Within vdW-DF3-opt2, ordered HgS$_{0.8}$Se$_{0.2}$ (No. 8) (remark: doubtful: it includes the strain energy of another functional's geometry) is found to have a formation enthalpy of -0.17 eV atom⁻¹. Zr2CO (R3m) was studied in DFT (PBEsol), where its lowest Γ-point phonon frequency excluding acoustic modes (imaginary reported as negative) equals 169.6 1/cm, its 300 K lattice-scattering resistivity in the basal plane equals 22.75 μΩ·cm, its ρ$_{ph}$(300 K) along c equals 57.36 μΩ·cm, its electron-phonon coupling parameter equals 0.237 and its electron mean free path λ (300 K) equals 12.31 nm. Within MACE-MPA-0 (machine-learned potential), VIr$_{5}$ (No. 123) is found to have a bulk modulus B$_{0}$ of 358 GPa. In$_{3}$Ga$_{2}$AlAs$_{6}$ (No. 21) was studied in DFT (PBEsol), where its formation enthalpy equals -0.26 eV atom⁻¹. Within r2SCAN+rVV10, Ti$_{3}$S$_{2}$Se$_{4}$ (No. 156) is found to have a density of states within about 0.2 eV of the Fermi energy of 0.208 states/eV per atom, a G$_{VRH}$ of 25.69 GPa, a VRH Young's modulus of 62.81 GPa, a C$_{11}$ of 125.2 GPa, a C$_{12}$ of 27.76 GPa and a C$_{13}$ of 12.13 GPa. Within HISS, NaMgCuF$_{6}$ (No. 149) (remark: doubtful) is found to have an average electron effective mass of 5.82 m0. Within AM05, V$_{2}$C (No. 162) is found to have a lowest Γ-point phonon frequency excluding acoustic modes (imaginary reported as negative) of 189.1 1/cm. YSc3S6 (Cm) was studied in rVV10 (remark: doubtful), where its average electron effective mass equals 0.67 m0. FeB-type HfSi was studied in HSE06 hybrid DFT, where its formation enthalpy equals -0.88 eV atom⁻¹. Experimentally, it has a formation enthalpy of -34 kcal/mol, or -0.737 eV/atom (298 K, listed as formation energy). yavapaiite-type SrGeP$_{2}$O$_{8}$ (No. 12) (under uniaxial strain of -1% in the [010] direction) was studied in MACE-MPA-0+D3(BJ) (machine-learned potential), where its strain energy E$_{s}$ equals 0.815 meV atom⁻¹ and its longitudinal stress in uniaxial tension (+) or compression (−) equals -2.105 GPa. La$_{2}$PtCu (No. 38) (-2.4% biaxial strain parallel to (100)) was studied in r2SCAN meta-GGA, where its lowest Γ-point phonon frequency excluding acoustic modes (imaginary reported as negative) equals 70.93 1/cm. Within BEEF-vdW, Ag$_{2}$ZnSnS$_{4}$ (No. 121) (+1.5% biaxial strain parallel to (001)) is found to have a lowest Γ-point phonon frequency excluding acoustic modes (imaginary reported as negative) of 43.62 1/cm. Hf$_{2}$GaN (No. 8) was studied in GAM, where its atomic volume equals 15.6 Å³ per atom. Within GLLB-SC, RbKPdBr4 (Pmmm) (at 1.5 GPa) is found to have a calculated direct gap E$_{g}$,dir of 2.478 eV. Within PET-OMat-S (machine-learned potential), K$_{2}$Zn$_{2}$AsSb (No. 187) is found to have a formation enthalpy of -0.41 eV atom⁻¹. Within r2SCAN meta-GGA, Al$_{4}$NP$_{2}$Sb (No. 115) (-0.8% biaxial strain parallel to (110)) is found to have a lowest Γ-point phonon frequency excluding acoustic modes (imaginary reported as negative) of 70.20 1/cm. Within DFT-LDA, LiGeP (No. 156) is found to have a directionally averaged hole effective mass (harmonic mean) of 0.490 m0, a G$_{VRH}$ of 26.09 GPa, a VRH Young's modulus of 65.02 GPa, a C$_{11}$ of 123.2 GPa and a C$_{12}$ of 27.70 GPa. Within optB86b-vdW, TaNbRu$_{4}$Ni$_{2}$ (No. 139) is found to have a calculated E$_{g}$ of 0.00 eV. Mg$_{2}$CdZnO$_{4}$ (No. 115) was studied in sX-LDA, where its calculated direct gap E$_{g}$,dir equals 2.781 eV. AlNiPt$_{2}$ (No. 123) was studied in optB86b-vdW, where its atomic volume equals 13.6 Å³ per atom. Ti$_{3}$Zn$_{2}$Al (No. 123) was studied in DFT (PBEsol), where its lowest Γ-point phonon frequency excluding acoustic modes (imaginary reported as negative) equals 113.0 1/cm. Within SG4, LiLuPdSn (No. 216) (remark: doubtful) is found to have a ⟨ε$_{∞}$⟩ of 21.29 and a directionally averaged long-wavelength refractive index of 4.614. Within DFT (PBEsol), Ca$_{3}$La$_{3}$AsP$_{2}$S$_{3}$ (No. 8) (remark: doubtful) is found to have an average electron effective mass of 0.31 m0. Within N12, RhScBr6 (C2) is found to have a calculated direct gap E$_{g}$,dir of 1.638 eV. BaYB2O6 (R-3) was studied in r2SCAN meta-GGA, where its atomic volume equals 14.3 Å³ per atom. Within HSE06 hybrid DFT, BiSO (I4/mmm) is found to have a calculated direct gap E$_{g}$,dir of 1.738 eV and a directionally averaged hole effective mass (harmonic mean) of 0.340 m0. Within HSE06 hybrid DFT, CoPtCu$_{10}$ (No. 12) (at 6 gigapascals) is found to have a density of states within about 0.4 eV of the Fermi energy of 0.227 states/eV per atom, a spin polarisation in the vicinity of the Fermi level of -4.90 % and a largest local magnetic moment (spin contribution) of 1.996 μ_B. Si$_{4}$GeC$_{3}$ (No. 215) (+1.6% equibiaxial strain in (001), other strain components zero) was studied in PBEsol+D3(BJ)+SOC, where its density of states within about 0.2 eV of the Fermi energy equals 0.128 states/eV per atom. Rb3CdH5 (I4/mcm) (+2.4% biaxial strain in the (001) plane) was studied in DFT (PBEsol), where its atomic volume equals 21.2 Å³ per atom. Within r2SCAN meta-GGA, Fe$_{2}$Co$_{2}$NiPt$_{3}$ (No. 69) is found to have a formation enthalpy of -0.25 eV atom⁻¹. C$_{3}$S$_{2}$ (No. 64) (at 1 gigapascals) was studied in DFT-LDA (remark: without LO-TO splitting), where its highest Γ-point phonon frequency equals 2193 1/cm. Within DFT-LDA, CuAu-type NbIr is found to have an atomic volume of 15.3 Å³ per atom. In the lab, it shows a volume of 15.67 Å³/atom (diffraction).